Computed values

| compound | symmetry | case | functional | remark | result | measured |
|---|---|---|---|---|---|---|
| KLiSe | P4/nmm | +1.6% strain applied along the [100] axis | PBE+D4 | - | strain-induced change in total energy 0.841 meV atom⁻¹; tension-positive uniaxial stress 0.693 GPa | - |
| Ga2AlPAs2 | I-4m2 | +1.5% strain applied along the [100] axis | PET-OMAD-S+D3(BJ) (machine-learned potential) | - | strain-induced change in total energy 1.557 meV atom⁻¹; tension-positive uniaxial stress 1.549 GPa | - |
| In3AlGa2N6 | P31m | - | vdW-DF-cx | doubtful: it includes the strain energy of another functional's geometry | formation energy per atom -0.5 eV per atom | - |
| La2BiAlO6 | P4/mmm | - | WC | doubtful | average DOS within approximately ±0.2 eV of the Fermi level 0.317 states/eV per atom | - |
| rutile (titanium dioxide) | - | [001] axis strained by +3%, remaining dimensions unchanged | DFT (PBEsol) | without LO-TO splitting | highest optical phonon frequency at Γ 764 cm⁻¹ | unstrained TiO2 (rutile, P42/mnm): highest zone-centre phonon = 826 cm⁻¹ (B2g, highest Raman-active mode) |
| Ta6CN2 | P312 | +1.6% equibiaxial strain in (10-10) | DFT (r2SCAN) | - | volume 14 Å³ per atom | - |
| anti-K2NiF4-type Ca4Sb2O | - | - | HSE06@PBE | - | computed band gap 1.7 eV | - |
| ordered Si0.5Sn0.5 | R3m | - | GFN1-xTB (tight binding) | - | volume 27 Å³ per atom | - |
| NbSiC2 | P63mc | - | DFT (LDA) | - | volume 12 Å³ per atom | - |
| ordered GaTe0.25Se0.25S0.5 | P3m1 | -2.4% equibiaxial strain in (0001) | r²SCAN+D3(BJ) | - | computed direct band gap 0.791 eV | - |
| LiPt6Zn | P4/mmm | - | DFT (r2SCAN) | - | computed band gap 0.0 eV | - |
| Zr5TiN6 | C2/m | +1.5% uniaxial strain along [001] | r²SCAN+rVV10 | - | average DOS within approximately ±0.4 eV of the Fermi level 0.353 states/eV per atom | - |
| InHF2 | P4/mmm | +3% biaxial strain in the (001) plane, other dimensions held | DFT (PBE) | - | strain-induced change in total energy 19.01 meV atom⁻¹; direction-averaged in-plane stress σ_ip (positive for tension) 5.691 GPa | - |
| NbMoCN | P3m1 | [0001] axis strained by +1.5%, remaining dimensions unchanged | DFT (r2SCAN) | - | computed band gap 0.0 eV | - |
| KRe2S6 | Fd-3m | - | MACE-MPA-0 (machine-learned potential) | - | formation energy per atom -0.3 eV per atom | - |
| ordered TaPtS2.5Se1.5 | Pm | - | PBE+D3(BJ) | - | formation energy per atom -0.6 eV per atom | - |
| Sr2TiSnO6 | I4/m | +3% uniaxial strain along [110] | HSE03 | - | computed band gap 4.0 eV | - |
| ordered Ba0.5Sr0.5Hf0.5Ti0.5O3 | F-43m | +3.6% equibiaxial strain in (110) | PET-OMat-S (machine-learned potential) | - | volume 14 Å³ per atom | - |
| ordered Ge1.5Sn1.5N4 | Cc | - | DFT (r2SCAN) | - | electron effective mass m* 0.19 m_0 | - |
| ordered In0.5Al0.5P0.5As0.5 | Pmm2 | +2.4% equibiaxial strain in (001) | DFT (PBE) | - | volume 25 Å³ per atom | - |
| WNbMo2 | Fm-3m | - | DFT (PBEsol) | - | longitudinal wave velocity of the polycrystalline aggregate 5.899 km s⁻¹; isotropic aggregate V_S 3.118 km s⁻¹; θ_D from elastic constants 413.2 K | - |
| AlB3N4 | C2/m | -0.5% equibiaxial strain in (001) | r²SCAN+rVV10 | doubtful: the cell may not be fully relaxed | direction-averaged hole mass m_h (harmonic mean) 1.420 m_0; strain-induced change in total energy 1.008 meV atom⁻¹ | - |
| Zn3SSe2 | Cmc21 | -1.5% equibiaxial strain in (100) | DFT (r2SCAN) | - | computed direct band gap 2.254 eV | - |
| ordered GaTe0.75S0.25 | P3m1 | - | PBE+D3 | - | elastic stiffness constant C13 10.61 GPa; elastic stiffness constant C33 32.25 GPa; elastic stiffness constant C44 8.04 GPa; Poisson's ratio ν_H in the Hill approximation 0.259 | - |
| alpha-gallium | - | +2.4% equibiaxial strain in (100) | DFT (PBE) | - | average DOS within approximately ±0.2 eV of the Fermi level 0.231 states/eV per atom; strain-induced change in total energy 4.507 meV atom⁻¹; direction-averaged in-plane stress σ_ip (positive for tension) 1.464 GPa | - |
| δ-TaN | Fm-3m | - | DFT (PBE) | - | volume 11 Å³ per atom | TaN (P6/mmm): volume = 11.28 Å³/atom (diffraction) |
| CoFe3 | P4/mmm | -1.5% equibiaxial strain in (001) | DFT (PBEsol) | - | magnetic moment per atom 2.3 μ_B/atom | unstrained Fe0.75Co0.25 (alloy, Im-3m): saturation moment per atom = 2.45 μB (magnetization) |
| trigonal selenium | P3221 | -1.5% strain applied along the [11-20] axis | r²SCAN+D3(BJ) | - | strain-induced change in total energy 0.270 meV atom⁻¹; tension-positive uniaxial stress -0.179 GPa | - |
| zirconium trisulfide | P21/m | in the unit cell of TiS3 | hybrid DFT (HSE06) | doubtful: the step to a band edge, which was taken from another method's bands, may not hold here | computed band gap 1.0 eV | unstrained ZrS3 (monoclinic, P21/m): optical gap = 2.17 eV (single crystal, optical transmission) |
| CoNiCu2 | Pmm2 | +2% uniaxial strain along [100], other dimensions held | EAM (force field) | - | strain-induced change in total energy 3.387 meV atom⁻¹; tension-positive uniaxial stress 4.479 GPa | - |
| ordered BaZr0.5Ti0.5O3 | P4mm | input geometry with Cm symmetry | MACE-MPA-0 (machine-learned potential) | - | volume 14 Å³ per atom | - |
| LiMn2N2F2 | Cm | +0.5% biaxial strain in the (001) plane | DFT (PBE) | not the ground state | maximum atom-resolved spin moment 3.764 Bohr magnetons; strain-induced change in total energy 0.211 meV atom⁻¹; direction-averaged in-plane stress σ_ip (positive for tension) 0.925 GPa | - |